Simulation summary

1. RbKUF6 in P-31c: r2SCAN+U magnitude of the K quadrupole coupling constant 2.47 MHz, K NQR frequency ν_NQR (highest line) 1.24 MHz, EFG Vzz (F) 1.99 ×10²¹ V/m², asymmetry parameter η of the F EFG tensor 0.26
2. TlPbYBr6 in P-31c: r2SCAN+rVV10 per-atom electron population of the occupied Y(4d) states 1.7, per-atom electron population of the occupied Br(4p) states 5.4, normalized first moment of the occupied Br 4p projected density of states about the VBM -1.85 eV
3. (NH4)2CrF5·6H2O in P-3c1: r2SCAN+U+rVV10 shifted to the HSE06 gap index of refraction at 589 nm for light polarized perpendicular to the c-axis 1.45, refractive index n in the crystallographic c direction at λ = 589 nm 1.48
4. LaAu4Ga in Cmcm: r2SCAN Fermi-level DOS including spin-orbit effects 0.42 per eV per atom
5. gallia (Ga2O3) in P63/mmc: r2SCAN modulus of rigidity (G) 85.2 GPa, Young's modulus (Y) 226 GPa, Poisson's ratio (μ) 0.33, ρ_calc 6.11 g/cm³, bulk modulus 214 GPa, universal anisotropy index A^U 0.73; vs measured: Ga2O3 (C2/m): shear modulus 79.9 GPa (single crystal, resonant ultrasound spectroscopy); Ga2O3 (α (corundum type), R-3c): density 6.4762 g/cm³ (297 K, X-ray density); Ga2O3 (β, C2/m): Young's modulus 261 GPa (single crystal, nanomechanical resonators), Poisson's ratio 0.295 (Voigt average from measured single-crystal stiffnesses), bulk modulus 185 GPa (298 K, Voigt average of measured single-crystal stiffnesses)
6. Y5Sn3Se in P63/mcm: r2SCAN EFG Vzz (Sn) 10.9 ×10²¹ V/m², asymmetry parameter η of the Sn EFG tensor 0.18, EFG Vzz (Se) -4.58 ×10²¹ V/m², asymmetry parameter η of the Se EFG tensor 0.00
7. Hf3AlO in Cmcm: r2SCAN ħω_p (intraband, unscreened) 3.72 eV, minimum unscreened ħω_p over polarizations 2.34 eV, first (lowest) plasmon energy 17.35 eV, solar absorptance of an opaque sample 46 %, visible light transmission (VLT) through a 10 nm film 28 %, width of the hyperbolic region 0.00 eV
8. PdAu4Zn in C2/m: r2SCAN formation energy per atom -0.18 eV atom⁻¹
9. La3AgAl3 in C2/m: r2SCAN L* (CIELAB colour) 81, a* value -1, CIELAB b* 0.00, C* 1
10. Ti2InS in R3m: r2SCAN L* (CIELAB colour) 78, a* value -1, CIELAB b* 3, C* 3
11. Ag2NbO2(PO4) in C2/m: r2SCAN energy above the convex hull 26 meV atom⁻¹, E_coh 5.20 eV atom⁻¹, ρ_calc 5.43 g/cm³
12. RbNaInI6 in P1: r2SCAN+rVV10 formation energy per atom -0.97 eV atom⁻¹
13. HfMoGa in Imma: r2SCAN cell volume per atom 17.2 Å³ per atom
14. AgTiO3 in P-1: r2SCAN shifted to the HSE06 gap n (λ = 589 nm, E at 27° to a) 2.08, refractive index (589 nm, 37° from c) 2.47, refractive index at 589 nm in a direction 18° from the b axis 2.97
15. NaTlSe in Pnma: r2SCAN+rVV10 theoretical bandgap energy 1.45 eV
16. BSeF in P3m1: r2SCAN+rVV10 EFG Vzz (F) 15.0 ×10²¹ V/m², asymmetry parameter η of the F EFG tensor 0.00